Rb2NaIrO6 (Fm-3m); mBJ; strong-absorption onset (α = 10 μm⁻¹) 1.754 eV; reflectivity at 589 nm 52.05 %; real part of the complex refractive index at 589 nm 4.075; imaginary part of the refractive index at 589 nm 2.870; real part of the complex refractive index at 193 nm 2.216; imaginary part of the refractive index at 193 nm 0.107
ordered Hg0.5Cd0.5C2N2S2 (I-4, tetragonal), uniaxially strained by -1.5% along [100]; GGA-PBEsol (remark: doubtful: the cell isn't fully relaxed); atomic volume 21 Å^3/atom
caesium germanium iodide (CsGeI3) (R3m, rhombohedral); WC; atomic volume 40 Å^3/atom; vs measured: volume 42.79 Å³/atom (293 K, diffraction)
AlGa2As3 (P3m1, trigonal), under 2 GPa pressure; PET-MAD-S 1.6+D3(BJ) (machine-learned potential); atomic volume 22 Å^3/atom